With rMS-RPBEl, we obtain for RuCuZn₂ (Pm3̄m, No. 221) (remark: doubtful: it includes the strain energy of another functional's geometry) a ΔE relative to the Fm3̄m configuration of 16.66 meV per atom.
Calculations on NiCuIn₂ (P6̄m2, No. 187) with hybrid DFT (HSE06) yield a calculated electronic band gap of 0.0 eV.
Calculations on cubic titanium disulfide (-2.4% uniaxial deformation along [001], cell otherwise fixed) with GFN1-xTB (tight binding) yield a calculated electronic band gap of 0.2 eV. Experimentally, unstrained TiS2 (CdI2 type, P-3m1) has a band gap of 0.3 eV (single crystal).
Calculations on TiPt₃Cu₂ (Cmmm, No. 65) with DFT (PBEsol) yield a volume per atom of 14 Å³ per atom.
With DFT (r2SCAN), we obtain for W₂GaC (P6₃/mmc, No. 194) a bulk modulus B of 223 GPa.
With hybrid DFT (HSE06), we obtain for Co₄PtCu (Pmm2, No. 25) a magnetic moment per atom of 1.5 Bohr magnetons per atom.
With r²SCAN+D3(BJ), we obtain for AsS (P-3m1) a volume per atom of 21 Å³ per atom. In the lab, AsS (P21/c) shows a volume of 24.99 Å³/atom (293 K, diffraction).
Calculations on TaRuPd₄ (F4̄3m, No. 216) with DFT (PBEsol) yield a formation energy per atom of 0.1 eV/atom.